Computed values

tetragonal Mn3Ga, uniaxial strain ε = +3% along [100] by revPBE => density of states within about 0.2 eV of the Fermi energy 0.775 states/eV per atom, Fermi velocity averaged over the Fermi surface 2.967 10⁵ m/s, spin polarization near the Fermi level -48.62 %, largest single-site spin moment (m_max) 2.643 μ_B [lab value: unstrained Mn3Ga (I4/mmm): ordered moment = 3 μB (powder, for Mn, neutron diffraction)]
calcite-type FeCO3, uniaxial strain ε = +3% along [1-100] by r2SCAN meta-GGA => mean transverse strain ε_trans -0.762 %
B3NPAs (Cm), at 5 GPa by DFT (PBEsol) => mean atomic volume 10.0 Å^3/atom
CsGeI2Br (Pmmm), -0.8% isotropic strain within the (001) plane by DFT (PBEsol) => distance from iodine to the furthest atom in its first coordination sphere 2.994 Å, strain perpendicular to the (001) plane 0.521 %
HfTi3O8 (Pm), +2% isotropic strain within the (001) plane by DFT (PBEsol) => hole effective mass mh* harmonically averaged over directions 2.148 m_0, total energy per atom referenced to zero strain 1.752 meV atom⁻¹, mean biaxial stress (tension positive) 1.014 GPa
In3ScO6 (R3) by SevenNet-0 (machine-learned potential) => mean atomic volume 13.0 Å^3/atom
MgCd3O4 (P3m1) by DFT (PBEsol) => E_form -1.41 eV/atom
CrC (P-6m2), keeping the WC lattice by DFT-LDA => density of states within about 0.2 eV of the Fermi energy 0.418 states/eV per atom, Fermi velocity averaged over the Fermi surface 2.913 10⁵ m/s, largest single-site spin moment (m_max) 0.000 μ_B
Zr2HfCN2 (P3m1) by DFT (PBE) => E_form -1.53 eV/atom
MnPdCoCu5 (Pmm2) by DFT (PBE) => density of states within about 0.2 eV of the Fermi energy 0.617 states/eV per atom, spin polarization near the Fermi level -32.96 %, largest single-site spin moment (m_max) 3.196 μ_B
Al4GaP4Sb (Cm), -1.5% isotropic strain within the (001) plane by DFT (PBE) => calculated min. direct gap 0.624 eV
VSeTe, sheet, on the lattice of MoSeTe by DFT (PBE) => average nearest-neighbour interatomic distance 2.567 Å, thickness between the outermost atoms 3.567 Å, mean bond length between the V site and its 6 nearest neighbours 2.605 Å
AlSb (R-3m), at 4 GPa by r2SCAN meta-GGA => lowest optical phonon frequency at Γ (imaginary shown as negative) 68.80 cm⁻¹
Zn3SSe2 (Cmc21), -4.5% isotropic strain within the (100) plane by HSE06@PBE => calculated band-gap energy 2.80 eV
Pb2ScSbO6 (Amm2) by r2SCAN meta-GGA => E_form -1.99 eV/atom
Mg3P2 (P-3m1) by PET-OMat-S+D3(BJ) (machine-learned potential) (remark: without LO-TO splitting) => highest Γ-point phonon frequency 354 cm⁻¹
pyrite-type RuS2 (Pa-3), -1.5% biaxial strain in the (001) plane by DFT (PBEsol) => total energy per atom referenced to zero strain 10.64 meV atom⁻¹, mean biaxial stress (tension positive) -8.033 GPa
CdZn5OTe5 (P3m1) by SevenNet-l3i5 (machine-learned potential) => E_form -0.45 eV/atom
MoReTe4 (P-6m2) by DFT-LDA => density of states within about 0.2 eV of the Fermi energy 0.648 states/eV per atom, largest single-site spin moment (m_max) 0.000 μ_B
PbSnCSe (R3m) by rev-vdW-DF2 => E_form 0.55 eV/atom
Sr2NCl (R-3m) by DFT (PBEsol) => calculated band-gap energy 1.77 eV
Al4PBi2Sb (P3m1) by SevenNet-0 (machine-learned potential) => G_Hill 16.13 GPa, Hill-averaged Young's modulus 43.40 GPa, C11 63.08 GPa, C12 34.09 GPa, C13 36.61 GPa, C33 83.72 GPa
VSnSe4 (P-3m1) by DFT-LDA => spin polarization near the Fermi level 60.04 %, largest single-site spin moment (m_max) 1.179 μ_B
TiW (Cmmm), +2.4% uniaxial strain along [001] by EAM (force field) (remark: without LO-TO splitting) => highest Γ-point phonon frequency 264 cm⁻¹